Computed values

When zinc metasilicate (#155) (+1.2% uniaxial strain along [0001]) is calculated with DFT (PBE), the average volume per atom is 9.3 A^3/atom. In experiments on unstrained ZnSiO3 (C2/c), the volume is 11.05 Å³/atom (diffraction).

When Ag (Fm-3m) is calculated with DFT (PBEsol), the average volume per atom is 16.6 A^3/atom. As measured, Ag (Fm-3m) has a volume of 16.87 Å³/atom (diffraction).

When LaRu3SiSb (#187) (-0.8% uniaxial strain along [1-100]) is calculated with DFT (PBEsol), the average volume per atom is 18.0 A^3/atom.

We ran optB88-vdW on NbSbF (#160) and found that its average volume per atom is 19.7 A^3/atom.

When MnNi3 (#123) (-0.8% uniaxial strain along [001]) is calculated with PET-OMat-S (machine-learned potential), the average volume per atom is 10.8 A^3/atom. Experiment gives unstrained MnNi3 (Pm-3m) a volume of 11.60 Å³/atom (diffraction).

We ran GFN1-xTB (tight binding) on Ga3AlSbAs3 (#6) and found that its average volume per atom is 24.5 A^3/atom.

When Sr2AlBiO6 (#123) is calculated with r2SCAN meta-GGA, the average volume per atom is 12.9 A^3/atom.

When La2Al3Pb (#25) is calculated with DFT (PBEsol), the average volume per atom is 25.7 A^3/atom.